When CSiO4 in C2221 is calculated with PBE, the CBM effective mass is 0.57 m_e. We ran PBEsol+D3(BJ) on HgZnAsI in P3m1 (remark: doubtful: the gap is so narrow that the bands may be crossed or inverted) and found that its computed smallest direct gap is 0.031 eV. When ordered MoS1.5Se0.5 in C2/m is calculated with PBE+D3(BJ) (remark: doubtful), the CBM effective mass is 0.58 m_e. We ran PBE on Ta2CSi in Pmm2 and found that its ρ_calc is 11.43 g cm⁻³, its mean NN distance is 2.365 Å, its a-axis lattice constant is 2.912 Å, its b-axis lattice constant is 3.075 Å, its unit-cell parameter c is 6.520 Å and its average Ta-site bond length (first coordination sphere) is 2.248 Å. When BaSr2Sn3O9 in P4/mmm (+0.8% biaxial strain parallel to (001)) is calculated with PET-OMAD-S+D3(BJ) (machine-learned potential), the atomic volume is 13.5 Å³/atom. We ran PBEsol on ordered Ge0.5Si0.5O2 in Immm and found that its formation energy is -2.22 eV atom⁻¹. We ran PBE on ordered AlP0.5Sb0.5 in P3m1 (remark: without LO-TO splitting) and found that its highest-frequency Γ mode without LO–TO splitting is 402 cm⁻¹. When rock-salt SnSe in Fm-3m (+2% biaxial strain in the (001) plane) is calculated with PBE, the atomic volume is 28.7 Å³/atom. In experiments on unstrained SnSe (Fm-3m), the volume is 27.27 Å³/atom (diffraction). We ran PBEsol on NbWSi in P-62m and found that its atomic volume is 15.2 Å³/atom. When ordered Sn0.375Si0.625 in C2/c (uniaxial [100] strain of -3.6%) is calculated with PBE (remark: doubtful: the gap is so narrow that the bands may be inverted), the hole conductivity effective mass (directional harmonic mean) is 0.134 m_e. We ran LDA on Ba2RuNbO6 in P4/mmm and found that its atomic volume is 12.8 Å³/atom. We ran MACE-MPA-0 (machine-learned potential) on GaScAl2O6 in I-42m and found that its formation energy is -2.68 eV atom⁻¹. We ran PBE on H2PbFe2As2O10 in C2/m (-2% biaxial strain parallel to (100)) and found that its a-axis lattice constant is 9.440 Å, its b-axis lattice constant is 6.131 Å, its unit-cell parameter c is 7.573 Å, its ρ_calc is 5.247 g cm⁻³, its mean NN distance is 1.620 Å and its smallest first-neighbour distance of arsenic is 1.689 Å. As measured, H2PbFe2As2O10 (C2/m) has a = 9.066, b = 6.286, c = 7.564 Å (X-ray structure refinement, on the paper's own axes). As measured, unstrained H2PbFe2As2O10 (carminite, Cccm) has a density of 5.22 g/cm³. We ran PBEsol on BaCuO2 in Cmcm and found that its density of electronic states g(E) within roughly 0.2 eV on either side of the Fermi level is 0.171 states/eV per atom. We ran PET-OMAD-S (machine-learned potential) on ordered Sc0.25In0.75N in Pm-3m and found that its Hill-averaged shear modulus G_H is 108.2 GPa, its E_Hill is 271.3 GPa, its C11 is 300.2 GPa, its C12 is 124.7 GPa, its C44 is 124.5 GPa and its Poisson's ratio (Voigt–Reuss–Hill average) is 0.253. We ran PBEsol on greenockite (CdS) and found that its a-axis lattice constant is 4.125 Å, its unit-cell parameter c is 6.711 Å, its ρ_calc is 4.852 g cm⁻³, its mean NN distance is 2.522 Å, its smallest first-neighbour distance of sulfur is 2.522 Å and its largest S–ligand distance in the first coordination shell is 2.527 Å. Measurements on it find a = 4.137, c = 6.717 Å (wurtzite) and a density of 4.82 g/cm³ (greenockite, hexagonal). When ordered Hf0.5Zr0.5O2 in P21/c is calculated with LDA (remark: doubtful: it includes the strain energy of another functional's geometry), the formation energy is -3.86 eV atom⁻¹. When LaYAl2O6 in P4/mmm is calculated with HSE06@PBE, the computed band-gap energy is 4.85 eV. When KAg2PS4 in I-42m is calculated with PBE, the wavenumber of the lowest-lying optical phonon at the Brillouin zone centre (negative if imaginary) is 24.04 cm⁻¹. When wurtzite CuCl in P63mc (+2% biaxial strain in the (0001) plane, other dimensions held) is calculated with PBE, the strain energy is 4.133 meV atom⁻¹ and the mean in-plane stress σ_∥ (positive = tensile) is 1.886 GPa. When B1 HfN is calculated with revPBE, the density of electronic states g(E) within roughly 0.2 eV on either side of the Fermi level is 0.314 states/eV per atom and the mean carrier speed at the Fermi energy is 10.67 10⁵ m/s. We ran r2SCAN on Mg3Hf2O7 in Cmc21 and found that its atomic volume is 11.2 Å³/atom. We ran PET-OMat-S (machine-learned potential) on Zn3Sb2 in P42/nmc and found that its atomic volume is 25.8 Å³/atom. We ran r2SCAN on In4N2PAs in I-42m and found that its atomic volume is 20.8 Å³/atom.